Simulation summary

1. tetragonal KCo2As2 in I4/mmm: PET-OMat-S (machine-learned potential) volume per atom 19.7 Å³/atom
2. rhombohedral SrFe2ZrO6 in R32: rigid-ion Morse (force field) lowest ω_opt(Γ) (< 0 if imaginary) -237.9 1/cm
3. CsCl-type MgSc, relaxed from the CsCl structure type: PBEsol E_f -0.03 eV per atom
4. hexagonal CaHgGeSb2 in P-6m2, -1.6% (0001) biaxial strain: PET-OMAD-S (machine-learned potential) (remark: doubtful: it relaxed to a cell whose proportions differ from the given one's by over 8%) E(ε) − E(0) 3.825 meV/atom, average in-plane stress (σxx + σyy)/2 (tensile > 0) -0.884 GPa
5. hexagonal TiMoN2 in P-6: PET-OMat-S (machine-learned potential) C44 129.3 GPa, Poisson's ratio (Voigt–Reuss–Hill average) 0.287, longitudinal sound velocity vl (polycrystalline) 8.085 km/s, transverse sound velocity vt of the polycrystalline aggregate 4.416 km/s, Debye characteristic temperature from elastic data 669.0 K
6. Ba2S3 in I41md, +4.5% uniaxial strain along [001], other dimensions held: PBEsol calculated band-gap energy 1.55 eV
7. trigonal KAg3O2 in P-3m1: MACE-MPA-0 (machine-learned potential) (remark: without LO-TO splitting) highest phonon wavenumber at q = 0 (without LO–TO splitting) 508 1/cm
8. orthorhombic In2AlN3 in Imm2, -1.2% axial strain in the [001] direction: PBEsol calculated smallest direct gap 0.569 eV
9. rhombohedral ordered Ge0.4Si0.6 in R-3m: PBEsol conduction-band effective mass 0.27 m_e
10. tetragonal ZrMoS5 in I4mm: PBEsol DOS within ~0.2 eV of EF 0.516 states/eV per atom
11. SnBr2, sheet: PBEsol conduction band minimum below the vacuum level 4.30 eV
12. rhombohedral LiDy4ReCd2 in R-3m: PBEsol spin polarisation near the Fermi level -75.33 %, maximum local spin moment 4.762 μ_B
13. orthorhombic Fe2PtNi in Pmmm, +1% (001) biaxial strain: PBEsol net spin moment 1.61 μ_B/atom
14. trigonal InBP2 in P3m1, +3% strain along [0001], no Poisson relaxation: LDA DOS within ~0.2 eV of EF 0.147 states/eV per atom
15. GeSc2Se2Te2 in I-4m2, +0.8% biaxial strain in the (001) plane: PBEsol out-of-plane strain ε⊥ for the (001) orientation -0.148 %
16. hcp Sc in P6_3/mmc: SevenNet-0 (machine-learned potential) (remark: without LO-TO splitting) highest phonon wavenumber at q = 0 (without LO–TO splitting) 173 1/cm; vs lab value: highest zone-centre phonon = 230.5 cm⁻¹ (inelastic neutron scattering)